Simulation summary

HSE gives La3Zn2Ga [P4/mmm] (+1.5% biaxial strain in the (100) plane, other dimensions held) (remark: without LO-TO splitting) a maximum zone-center phonon frequency (no LO-TO splitting) of 114 cm^-1.
HSEsol gives Sr2CuPdCl8 [Fmmm] (remark: not the ground state) an electron effective mass m* of 0.95 m0.
r²SCAN predicts that Mo8NbTaW2 [P-1] (+2.4% equibiaxial strain in (100), other strain components zero) has a lowest zone-centre optic mode frequency (negative when imaginary) of 112.1 cm^-1.
HSE gives AuCs5O2S [P4/mmm] a density ρ of 4.617 g/cc, an average nearest-neighbor distance ⟨d_NN⟩ of 2.721 Å, a unit-cell edge length a of 5.867 Å, a length of lattice vector c of 9.671 Å and a ⟨d_NN⟩ (S site, 12-fold coordination) of 3.927 Å.
rVV10 predicts that Cr4S7Se [Cm] has a Hill-averaged shear modulus G_H of 25.67 GPa, an E_Hill of 66.13 GPa, a highest Gamma-point phonon wavenumber of the calculated cell of 481.2 cm^-1, a ΔH_mix relative to CrS2 (P63/mmc) and CrSe2 (P63/mmc) of 1.641 meV atom⁻¹ and a Poisson's ratio (Voigt–Reuss–Hill average) of 0.288.
mBEEF gives MgZn4S5 [R-3m] an electron effective mass m* of 0.25 m0.
rVV10 predicts that PdSn [P63/mmc] has a lowest zone-centre optic mode frequency (negative when imaginary) of 93.21 cm^-1.
PBE0+SOC gives InLiTe2 [P-3m1] (external pressure of 4 GPa) a lowest zone-centre optic mode frequency (negative when imaginary) of 97.75 cm^-1.
PBEsol+DMFT predicts that BiNbRh [F-43m] has a long-time d-shell moment in the paramagnet (maximum over sites) of 0.475 Bohr magnetons, a highest instantaneous on-site magnetic moment of the d electrons of 1.827 Bohr magnetons and a mass enhancement m*/m of 1.261.
GGA-PBEsol predicts that Nb6IrNi [Pm-3] has a V/N of 16.3 A^3/atom.
AM05 gives C2Hf2NNb [I4mm] a density of states within about 0.2 eV of the Fermi energy of 0.284 states/eV per atom.
rVV10 gives VSn2S3Se3 [R3] (+1.2% biaxial strain in the (0001) plane) a density of states within about 0.2 eV of the Fermi energy of 0.312 states/eV per atom, an energy difference ΔE with respect to the unstrained lattice of 2.335 meV atom⁻¹ and a mean in-plane normal stress in the tension-positive convention of 1.310 GPa.
BEEF-vdW predicts that Cu4Mo [R-3m] has a V/N of 13.3 A^3/atom.
MACE-MPA-0 (machine-learned potential) predicts that Hf2ZrN [Cmmm] has a lowest zone-centre optic mode frequency (negative when imaginary) of 77.70 cm^-1.
r²SCAN gives AlGaK2Te4 [I-42m] an electron effective mass m* of 0.34 m0.
optPBE-vdW predicts that LiTiRuAs [F-43m] has a bulk modulus B of 145 GPa.
HSE gives Al2B2BaO7 [R32] a calculated lowest direct bandgap of 4.234 eV. Experiment gives it an optical gap of 6.19 eV.
SG4 gives MgSiZr2 [P4/mmm] a calculated band gap of 0.00 eV.
vdW-DF-cx predicts that GeHfO4 [Cmmm] (ε_biax = +1% in the (001) plane) has a V/N of 11.1 A^3/atom. Experiment gives unstrained GeHfO4 (I41/a) a volume of 10.34 Å³/atom (diffraction).
GGA-PBEsol gives ScHOSe [P21/m] a hole effective mass m_h* harmonically averaged over directions of 0.615 m0, a Hill-averaged shear modulus G_H of 29.12 GPa, an E_Hill of 77.63 GPa, a Poisson's ratio (Voigt–Reuss–Hill average) of 0.333 and a speed of sound (longitudinal, polycrystalline) of 5.263 km s⁻¹.
PET-OMAD-S (machine-learned potential) gives Mo3Nb2Zr [P4/mmm] a Hill-averaged shear modulus G_H of 41.36 GPa, an E_Hill of 115.0 GPa, a stiffness matrix element C11 of 269.1 GPa, a stiffness matrix element C12 of 132.4 GPa, a stiffness matrix element C13 of 125.1 GPa and a stiffness matrix element C33 of 261.5 GPa.
r²SCAN gives CdLa3Y2 [P4/mmm] (remark: without LO-TO splitting) a maximum zone-center phonon frequency (no LO-TO splitting) of 112 cm^-1.
GGA-PBEsol predicts that Ag2MgS4Sn [I-4] has an enthalpy of formation of -0.56 eV/atom.
MS2 predicts that Hf3ScTi2 [P-62m] (remark: doubtful: it includes the strain energy of another functional's geometry) has an enthalpy of formation of 0.03 eV/atom.